First-principles data

[DFT (PBEsol)] GeSi in Cm: atomic volume = 21 A^3/atom
[rigid-ion Morse (force field)] Ba2O6TiZr in P4/mmm, +2% (110) biaxial strain: atomic volume = 14 A^3/atom
[DFT (PBE)] Ge3N8Si2Sn in Pm, +0.5% (010) biaxial strain: atomic volume = 13 A^3/atom
[DFT (PBE)] FeNiB2 in Pmc21: atomic volume = 8 A^3/atom
[DFT-LDA] Cd3In in Pm-3m: atomic volume = 21 A^3/atom
[SevenNet-l3i5 (machine-learned potential)] C2VW in P-6m2: atomic volume = 11 A^3/atom
[DFT (PBEsol)] In2PSb in R3m: atomic volume = 30 A^3/atom
[PBE+U] MnP3O9 in Cc: atomic volume = 14 A^3/atom; vs experiment: MnP3O9 (Pccn): volume 12.66 Å³/atom (diffraction)
[PET-OMAD-S (machine-learned potential)] WMo3N4 in P2/m, -1.2% biaxial strain in the (010) plane: atomic volume = 10 A^3/atom
[MACE-MPA-0 (machine-learned potential)] Cl4CuGa in Cmmm, P = 6 GPa: atomic volume = 19 A^3/atom; vs experiment: Cl4CuGa (P-42c) at ambient pressure: volume 24.90 Å³/atom (288 K, diffraction)
[PET-OMAD-S (machine-learned potential)] InO3Sc in R32, +0.8% [11-20] uniaxial strain: atomic volume = 12 A^3/atom
[DFT (PBEsol)] AuIn3 in P63/mmc: atomic volume = 23 A^3/atom